Computed values

CaBe2Si2 (I4/mmm); PBE; volume: 15 Å³/atom
Ca$_{2}$Ni$_{3}$Ru$_{3}$B$_{4}$ (Cmmm, #65); r²SCAN; volume: 12 Å³/atom
strontium fluoroberyllate (Fddd, #70); r2SCAN+rVV10; volume: 13 Å³/atom
HfRh3 (Pm-3m), no spin; r²SCAN; volume: 15 Å³/atom; vs lab value: HfRh3 (Pm-3m): volume = 14.96 Å³/atom (diffraction)
NaGeOsO5 (C2/c); r²SCAN; volume: 12 Å³/atom
K$_{2}$PdC$_{2}$ (Fddd, #70); r2SCAN+rVV10; volume: 24 Å³/atom
YCo$_{2}$Si$_{2}$ (I4/mmm, #139); PBE; volume: 15 Å³/atom
ordered Sr$_{0.25}$Ca$_{0.75}$S (Cmmm, #65); HSEsol; volume: 24 Å³/atom
SmHoIn$_{2}$O$_{6}$ (Amm2, #38); optB86b-vdW; volume: 13 Å³/atom
Ba$_{2}$VH$_{6}$ (Fm-3m, #225); r²SCAN; volume: 15 Å³/atom
TaReCoGe (F-43m, #216); r²SCAN; volume: 14 Å³/atom
Fe$_{8}$N$_{7}$ (R-3m, #166); r²SCAN; volume: 11 Å³/atom
Sc2Ta3C5 (R-3m); PBE; volume: 12 Å³/atom
RbBrF4 (I4/mcm); r²SCAN; volume: 20 Å³/atom
RbMnWBr$_{6}$ (Pmma, #51); r2SCAN+U+rVV10; volume: 34 Å³/atom
Sr$_{3}$Sb$_{4}$O$_{13}$ (R3m, #160); r²SCAN; volume: 14 Å³/atom
AcOs$_{2}$P$_{2}$ (I4/mmm, #139); PBE; volume: 19 Å³/atom
KPd$_{2}$H$_{2}$ (P-3m1, #164); r²SCAN; volume: 13 Å³/atom
Ra$_{2}$InO$_{3}$Cl (P4/nmm, #129); r²SCAN; volume: 21 Å³/atom
Rb$_{2}$LaClF$_{4}$ (P4/mmm, #123); r²SCAN; volume: 21 Å³/atom
TiCu$_{2}$Zn (Fm-3m, #225); r²SCAN; volume: 13 Å³/atom
Ba$_{2}$Sb$_{2}$Se$_{5}$ (P-3m1, #164); r2SCAN+rVV10; volume: 31 Å³/atom
IrSiS (Pc, #7); r2SCAN+rVV10; volume: 16 Å³/atom
Sc3V2F15 (Amm2); r2SCAN+U; volume: 16 Å³/atom
SmMgSn (P4/nmm, #129); r²SCAN; volume: 26 Å³/atom
sodium thiophosphate (P-43m, #215); r2SCAN+rVV10; volume: 38 Å³/atom; vs lab value: Na3PS4 (P-421c): volume = 21.44 Å³/atom (300 K, diffraction)
AgNiF4 (P2/c); r2SCAN+U; volume: 13 Å³/atom
alpha-yttrium fluorosulfide; HSE06; volume: 16 Å³/atom; vs lab value: YSF (P63/mmc): volume = 19.88 Å³/atom (diffraction)
Cu3CdFe4O12 (Im-3); r²SCAN; volume: 9 Å³/atom
LiNiMn$_{2}$F$_{7}$ (P-1, #2); r2SCAN+U; volume: 12 Å³/atom
BaCaSi2O6 (P4/mmm); r²SCAN; volume: 10 Å³/atom
Ga$_{2}$CrSbTe$_{3}$ (R3m, #160); r2SCAN+rVV10; volume: 28 Å³/atom